Simulation summary

Calculations on Rb2NiPdF6 (P4/mmm) with HSE yield a V/N of 15.0 A^3/atom.
Calculations on Cs₄CrSiP₄ (I222, no. 23) with r2SCAN+rVV10 yield a V/N of 32.5 A^3/atom.
With r²SCAN, we obtain for CaCdSi2O6 (C2/c) a V/N of 12.2 A^3/atom.
Calculations on V2AlB6 (Cmmm) with GGA-PBE yield a V/N of 8.0 A^3/atom.
Calculations on Mn4FeIr (P4/nmm) with r²SCAN yield a V/N of 13.7 A^3/atom.
With r2SCAN+rVV10, we obtain for orthorhombic lead fluoride a V/N of 15.6 A^3/atom. In the lab, PbF2 (Pnma) shows a volume of 16.01 Å³/atom (diffraction).
Calculations on NaSc₂TaC₂ (P6₃/mmc, no. 194) (non-spin-polarized) with r²SCAN yield a V/N of 17.3 A^3/atom.
With r²SCAN, we obtain for La₄N₂S₃ (Pnnm, no. 58) a V/N of 23.9 A^3/atom.